compound  space group  case  measured  functional  remark  maximum zone-center phonon frequency (no LO-TO splitting) [cm⁻¹]
Al$_{3}$PAsSb  P3m1, trigonal  +2.4% biaxial strain parallel to (11$\bar{2}$0)  -  DFT (PBEsol)  without LO-TO splitting  403
HfAl$_{5}$  Cmmm, orthorhombic  +1% uniaxial strain parallel to [001]  -  DFT (PBEsol)  without LO-TO splitting  318
RbBeP  P-6m2  on the lattice of RbBeAs  -  r2SCAN meta-GGA  without LO-TO splitting  492
C$_{2}$HgN$_{2}$S$_{2}$  C2/m, monoclinic  -  highest zone-centre phonon 2112 cm⁻¹ (Raman spectroscopy)  PET-OMAD-S+D3(BJ) (machine-learned potential)  without LO-TO splitting  2094
Ti$_{2}$GeN  P6$_{3}$/mmc, hexagonal  -  -  SevenNet-l3i5 (machine-learned potential)  without LO-TO splitting  530
Fr$_{2}$WOCl$_{5}$  I4mm, tetragonal  -  -  DFT (PBEsol)  without LO-TO splitting  949
Cs$_{2}$MgBrClI$_{2}$  Immm, orthorhombic  -  -  r2SCAN+D4  without LO-TO splitting  203
ScRhPt2  P4/mmm  +1% uniaxial strain along [100]  -  DFT (PBEsol)  without LO-TO splitting  246
GaAl2N3  I-4m2  +2.4% uniaxial strain along [100]  -  DFT (PBEsol)  without LO-TO splitting  745
Mg$_{2}$La$_{2}$Ag$_{3}$AuGa$_{2}$  C2, monoclinic  -  -  DFT (PBEsol)  without LO-TO splitting  248
HfSiC$_{2}$  P6$_{3}$mc, hexagonal  -  -  r2SCAN meta-GGA  without LO-TO splitting  860
RbYO2  P63/mmc  -  -  DFT (PBEsol)  without LO-TO splitting  502
CaSbNO$_{2}$  Ima2, orthorhombic  at the lattice parameters of SrSbNO$_{2}$  -  DFT (PBEsol)  without LO-TO splitting  766
K$_{2}$HfH$_{6}$  P$\bar{6}$2m, hexagonal  +0.5% biaxial strain parallel to (0001)  -  r2SCAN meta-GGA  without LO-TO splitting  1415
BeZn$_{3}$Se$_{4}$  I$\bar{4}$2m, tetragonal  -  -  HSE06 hybrid DFT  without LO-TO splitting  475
In$_{4}$HgSeTe$_{2}$  P2/m, monoclinic  at 1 GPa  -  r2SCAN meta-GGA  without LO-TO splitting  126
tetragonal silicon disulfide  -  -0.8% biaxial strain parallel to (110)  unstrained SiS2 (bulk chain structure of edge-sharing tetrahedra, Ibam): highest zone-centre phonon 630 cm⁻¹ (Raman)  DFT (PBEsol)  without LO-TO splitting  544
Pt$_{5}$Ge  C2/m, monoclinic  -  -  HSE06 hybrid DFT  without LO-TO splitting  255
HZO (HfZrO$_{4}$)  Pmn2$_{1}$, orthorhombic  -  -  PET-OMAD-S (machine-learned potential)  without LO-TO splitting  677
MgZnTe$_{2}$  I$\bar{4}$2d, tetragonal  -  -  DFT-LDA  without LO-TO splitting  274
BaAl2Se4  Ama2  -  -  r2SCAN meta-GGA  without LO-TO splitting  394
Ba2CuSi  R3m  -  -  PET-OMAD-S (machine-learned potential)  without LO-TO splitting  251
Ta$_{2}$Pd  Fmmm, orthorhombic  -  -  DFT (PBEsol)  without LO-TO splitting  176
Ir$_{2}$NiAu$_{2}$  R$\bar{3}$m, rhombohedral  at the lattice parameters of Ir$_{2}$Cu$_{2}$Ni  -  DFT (PBEsol)  without LO-TO splitting  356
Mg$_{2}$Ni$_{4}$AsP$_{3}$  Amm2, orthorhombic  under +3.6% shear between [100] and [001]  -  MACE-MPA-0 (machine-learned potential)  without LO-TO splitting  445
RbI$_{2}$  I4/mmm, tetragonal  -  -  PET-OMAD-S (machine-learned potential)  without LO-TO splitting  164
TiPt$_{2}$S$_{2}$Se$_{4}$  P3m1, trigonal  -  -  r2SCAN+D3(BJ)  without LO-TO splitting  331
WC-type NbN  P-6m2  +4.5% shear strain between [11-20] and [1-100]  -  r2SCAN meta-GGA  without LO-TO splitting  540
Hf$_{5}$BN$_{4}$  I4/m, tetragonal  at 6 GPa  -  PET-MAD-S 1.6 (machine-learned potential)  without LO-TO splitting  701
Ba$_{4}$O$_{3}$  P$\bar{4}$3m, cubic  -  -  r2SCAN meta-GGA  without LO-TO splitting  327
TaIr$_{5}$  C2/m, monoclinic  at the lattice parameters of TaPt$_{5}$  -  MACE-MPA-0 (machine-learned potential)  without LO-TO splitting  124
AlBN$_{2}$  R3m, rhombohedral  +0.75% uniaxial strain parallel to [0001]  -  DFT (PBEsol)  without LO-TO splitting  1139